DFT results

At the PBE+D3(BJ) level, tetragonal K4HF3 (P4/mmm) shows a CBM effective mass of 0.65 m_e.
At the revTPSS level, cubic perovskite CaHfO3 (remark: doubtful) shows a direction-averaged hole mass mh (harmonic mean) of 1.238 m_e.
According to HSEsol, monoclinic Mo3CrN4 (C2/m) (at 5 GPa) has a maximum local spin moment of 2.198 μB.
At the DFT (LDA) level, WOTe (P-6m2) (on the lattice of WOSe) shows an electronic DOS in a window of about ±0.2 eV centered on the Fermi energy of 0.386 states/eV per atom.
According to DFT-PBEsol, InGa3N4 (Cm) has a theoretical electronic band gap of 0.99 eV. When InGa3N4 (alloy, P63mc) is measured, the band gap is 2.55 eV (film, 105 nm, 295 K, optical transmission).
According to DFT-PBEsol, hexagonal Co6TiSi2 (P-6) (at 9 GPa) has an a-axis length of 6.530 Å, a unit-cell parameter c of 2.519 Å, a calculated density of 8.170 g/cc, an average nearest-neighbor distance of 2.312 Å and a mean first-shell distance at the Co site of 2.432 Å.
At the PBE0@PBE level, trigonal YGa5N6 (P-3m1) shows a theoretical direct gap Eg,dir of 2.775 eV.
At the DFT (LDA) level, rhombohedral Zn2SbBr (R3m) shows an electronic DOS in a window of about ±0.2 eV centered on the Fermi energy of 0.147 states/eV per atom, a Hill shear modulus of 10.60 GPa, a Hill Young's modulus EH of 29.26 GPa, a second-order elastic constant C11 of 68.81 GPa, a second-order elastic constant C12 of 49.63 GPa and a second-order elastic constant C13 of 22.97 GPa.